DFT results

DFT-HSE06 predicts that Al4ZrGeS10 (Amm2) (+1% biaxial strain in the (100) plane) has a calculated E_g^dir of 1.623 eV.

evGW@r2SCAN predicts that nitronium nitrate (N2O5) (P63/mmc) has a calculated E_g^dir of 7.428 eV.

DFT-HSE06 gives Ag6AsPO8 (R3, #146) (-4.5% equibiaxial strain in (10-10), other strain components zero) a calculated E_g^dir of 1.661 eV.

DFT-HSE06 predicts that BiCu2Ca2Sb (P-4m2, #115) (remark: doubtful) has a calculated E_g^dir of 0.230 eV.

GW (G0W0 from PBE) predicts that monoclinic HfO2 (P21/c) (-1.5% biaxial strain in the (001) plane) has a calculated E_g^dir of 5.762 eV. Experiment gives unstrained HfO2 (monoclinic, P21/c) a smallest direct gap of 5.61 eV (powder, 300 K, diffuse reflectance).

DFT-PBEsol predicts that ZnHg2Cd3Te6 (Cm, #8) has a calculated E_g^dir of 0.159 eV.

GW (G0W0 from r2SCAN) predicts that SnMg2SiN4 (I-4, #82) (-4.5% equibiaxial strain in (001), other strain components zero) has a calculated E_g^dir of 4.597 eV.

r2SCAN0 gives Pb3Te2Br2 (C2/m, #12) (under biaxial strain of +1.5% in the (001) plane) a calculated E_g^dir of 2.416 eV and an optical transition energy (median) of 4.466 eV.

DFT-HSE06 predicts that Mg5S2SeTe2 (C2/m, #12) has a calculated E_g^dir of 1.585 eV.

DFT-r2SCAN predicts that Rb2GeSe2O8 (R-3m, #166) has a calculated E_g^dir of 3.979 eV.

mTASK predicts that RhSnTe (P21/c) has a calculated E_g^dir of 0.521 eV.

DFT-HSE06 predicts that layered lithium niobite (+3% uniaxial deformation along [1-100]) has a calculated E_g^dir of 2.142 eV, a m_h* (harmonic average over directions) of 0.614 m₀, an energy relative to the unstrained structure of 10.07 meV per atom and a uniaxial normal stress (compression negative) of 11.72 GPa.

DFT (LDA) predicts that wurtzite GaP (P63mc) (+3% shear strain between [1-100] and [0001]) has a calculated E_g^dir of 1.234 eV. In the lab, GaP (P63mc) shows a band gap of 2.19 eV (nanostructure, film, 10 K, photoluminescence excitation).

DFT (LDA) predicts that In6S7 (P21/m) has a calculated E_g^dir of 0.221 eV. In the lab, it shows a band gap of 0.93 eV (optical band-edge spectroscopy).

DFT-r2SCAN gives Cu2TiSeTe2 (Cmc21) (remark: doubtful: the gap is so narrow that the bands may be crossed or inverted) a calculated E_g^dir of 0.177 eV.

r2SCAN+D3(BJ) gives AsNS2Cl6 (Immm, #71) a calculated E_g^dir of 1.007 eV.

DFT-r2SCAN gives fergusonite lutetium niobate (in the DyNbO4 lattice) a calculated E_g^dir of 4.143 eV.

B3PW91 predicts that WGaInO6 (P-31c, #163) (-1.5% uniaxial deformation along [0001]) has a calculated E_g^dir of 4.578 eV.

evGW0@r2SCAN predicts that antimony tetroxide (C2/c, #15) (in the BiO2 lattice) has a calculated E_g^dir of 3.369 eV. In the lab, unstrained SbO2 (Pna21) shows a band gap of 3.26 eV (powder, UV-vis absorption at room temperature).

r2SCANh predicts that AlGa3PAs3 (Pmm2, #25) (ε = +3% along [100], all other strain components zero) has a calculated E_g^dir of 1.745 eV.

DFT-HSE06 gives PbSrBa (P4/nmm, #129) a calculated E_g^dir of 0.346 eV, a m_h* (harmonic average over directions) of 0.211 m₀, a VRH shear modulus G of 12.87 GPa, an isotropic Young's modulus in the Voigt–Reuss–Hill (VRH) scheme of 32.29 GPa, a c11 of 42.42 GPa and a c12 of 4.14 GPa.

DFT-HSE06 predicts that pyrite-type silica (Pa-3, #205) has a calculated E_g^dir of 6.643 eV. Measurements on SiO2 (P42/mnm) find an optical gap of 8.75 eV (single crystal, 290 K, optical absorption threshold).

revTPSS predicts that Cu3AsS4 (I-42m) (at 6 GPa) (remark: doubtful: the gap is so narrow that the bands may be crossed or inverted) has a calculated E_g^dir of 0.220 eV. As measured, Cu3AsS4 (I-42m) at ambient pressure has a band gap of 1.2 eV.

HSE06+D3 gives 3R-tungsten disulfide (under +1.5% shear between [1-100] and [11-20]) a calculated E_g^dir of 2.426 eV, a m_h* (harmonic average over directions) of 0.651 m₀, an energy relative to the unstrained structure of 1.065 meV per atom and a τ_shear of 1.552 GPa. As measured, WS2 (single layer, P63/mmc) has a hole mass of 0.39 m_e (monolayer, film, 300 K, parabolic fit of ARPES bands). As measured, unstrained WS2 (3R, R3m) has a smallest direct gap of 2.06 eV (77 K, A exciton transition energy, exciton binding not added).

DFT-PBEsol gives BiCuRb2Cs3Sb (R3m, #160) (pressure: 2 GPa) a calculated E_g^dir of 1.302 eV.

B3LYP gives HfBaAsPO8 (Cm, #8) (under biaxial strain of +0.8% in the (100) plane) a calculated E_g^dir of 6.729 eV.

DFT-HSE06 predicts that ZrK2Br5Cl (I4mm, #107) has a calculated E_g^dir of 3.903 eV.

TASK predicts that beta-tin monosulfide has a calculated E_g^dir of 1.593 eV. Experiment gives SnS (α, orthorhombic) a smallest direct gap of 1.3 eV.

DFT-HSE06 predicts that CuGe2As3 (Cc, #9) (pressure: 0.5 GPa) has a calculated E_g^dir of 0.184 eV.

DFT-HSE06 predicts that TiRaLi2Se4 (I-42m, #121) has a calculated E_g^dir of 2.672 eV and a m_h* (harmonic average over directions) of 0.728 m₀.

DD-RSH-CAM predicts that C7H10O5 (P21, #4) (pressure: 0.5 GPa) has a calculated E_g^dir of 9.684 eV.

HSEsol gives Ca2TiSe4 (Cmmm) a calculated E_g^dir of 1.149 eV and an optical transition energy (median) of 4.337 eV.